compound & space group & case & functional & remark & result & measured \\
\hline
Sc2MnTeO8 & Cmmm & Nb substituting for Te, 1 in 4 & LDA & doubtful: it includes the strain energy of another functional's geometry & substitution energy -4.58 eV & - \\
orthorhombic Pd4Te & Fdd2, #43 & - & PET-OMat-S (machine-learned potential) & - & volume 16.9 Å³ per atom & - \\
rhombohedral Co3Al4(10-11) slab & R-3m, #166 & slab thickness = 3.4 Å & r2SCAN+rVV10 & - & surface energy 2.28 J/m² & - \\
orthorhombic Ni6TiSi2Ge2 & Amm2, #38 & - & vdW-DF-C09 & doubtful: it includes the strain energy of another functional's geometry & energy of mixing from Ni6TiGe4 and Ni6TiSi4 in the P-6m2 structure -13.25 meV/atom & - \\
LaCo2SiP & I4mm & - & HSE03 & - & largest spin moment on one atom 1.160 μB & - \\
Cd3Zn4O7 & Cm & neutral O vacancy (site 4 of 7), 28-atom cell & DD-r2SCANH & - & theoretical widest gap near the Fermi level 2.180 eV; theoretical gap between filled and empty levels 2.180 eV & - \\
orthorhombic Cu2SiS3 & Cmc2_1, #36 & vanadium replacing Si, on 1 of 6 sublattice sites & GW (G0W0@r2SCAN) & doubtful & theoretical widest gap near the Fermi level 0.878 eV & undoped Cu2SiS3 (Cc): band gap = 2.56 eV (powder) \\
Nb2PtPd9 & P4/mmm & - & MS0 & - & density of states within about 0.4 eV of the Fermi level 0.450 states/eV per atom & - \\
trigonal AlNbCN(11-20) slab & P3m1, #156 & slab thickness = 6.4 Å & r²SCAN & - & ionization potential 3.98 eV & - \\
cubic Y2Ir2O7 & Fd-3m, #227 & - & PBEsol & - & bulk modulus 217 GPa & - \\
orthorhombic NbV2C & Cmcm, #63 & Mo replacing vanadium (Mo_V), on 1 of 12 sublattice sites & r²SCAN & - & lattice constant a 3.094 Å; lattice constant b 8.912 Å; lattice constant c 6.949 Å; mean distance from the doped site to its 5 nearest neighbours 2.345 Å; change in volume per atom 1.130 % & - \\
MgFe6Ge4 & - & slab cut parallel to the (0001) plane, approximately 13 Å thick, indexed in the ordered unit cell, with Pb on the outermost Ge sites & PBEsol & - & density of states within about 0.2 eV of the Fermi level 0.912 states/eV per atom; spin polarisation near the Fermi level -52.58 %; largest spin moment on one atom 1.978 μB & - \\
orthorhombic Sc2SbBi(010) slab & Pbcm, #57 & slab thickness = 10.8 Å & optB88-vdW & doubtful: it includes the strain energy of another functional's geometry & surface energy 1.01 J/m² & - \\
Mo4S2Te5Se & Pm & - & LDA & - & mean electron effective mass 0.58 electron masses & - \\
perovskite SrHfS3 & - & Pb replacing Sr (Pb_Sr), on 1 of 8 sublattice sites & SCAN+rVV10 & - & theoretical widest gap near the Fermi level 1.806 eV; theoretical gap between filled and empty levels 1.806 eV & - \\
rhombohedral CoO2 & R-3m, #166 & - & r2SCAN+D3(BJ) & - & lattice constant a 2.775 Å; lattice constant c 13.21 Å; density 5.144 g/cm³; mean distance to the nearest neighbour 1.852 Å; mean spacing of the layers 4.402 Å & - \\
monoclinic ordered Ge0.875Si0.125 & Pm, #6 & - & r²SCAN & - & lattice constant a 6.563 Å; lattice constant b 3.971 Å; lattice constant c 6.878 Å & - \\
tetragonal IrRh3(100) slab & I4/mmm, #139 & slab thickness = 9.5 Å & LDA & doubtful: it includes the strain energy of another functional's geometry & surface energy 3.16 J/m² & - \\
orthorhombic Mo12PtGe3 & Pmmm, #47 & Ga replacing Ge (Ga_Ge) (site 2 of 2), on 1 of 6 sublattice sites & HSE06 & - & substitution energy 0.00 eV & - \\
CuMoO4-III & - & - & PBEsol & not the ground state; doubtful: the moment doesn't fit the electron count, so bands are partly filled on this k-mesh & density of states within about 0.4 eV of the Fermi level 0.228 states/eV per atom; spin polarisation near the Fermi level -15.13 %; largest spin moment on one atom 0.540 μB & - \\
orthorhombic Ru3CoRh2Al6 & Cmmm, #65 & Pt replacing Co (Pt_Co), on 1 of 4 sublattice sites & r²SCAN & - & lattice constant a 4.197 Å; lattice constant b 12.59 Å; lattice constant c 5.930 Å; mean distance from the doped site to its 8 nearest neighbours 2.629 Å; change in volume per atom 0.782 % & - \\
triclinic ordered Ta0.25Nb1.75C & P-1, #2 & distant dopant pair & MACE-MPA-0 (machine-learned potential) & doubtful: the cells may differ in a second way, such as a distortion that only some of them made, so their differences needn't come from the stated change & interaction energy of the pair (negative for attraction) -0.009 eV & - \\
rhombohedral Pt3NiO8 & R-3m, #166 & - & rVV10 & doubtful & mean electron effective mass 2.48 electron masses & - \\
tetragonal SrAuP(100) slab & I-4m2, #119 & slab thickness = 6.4 Å & TASK & - & theoretical band gap 0.00 eV & - \\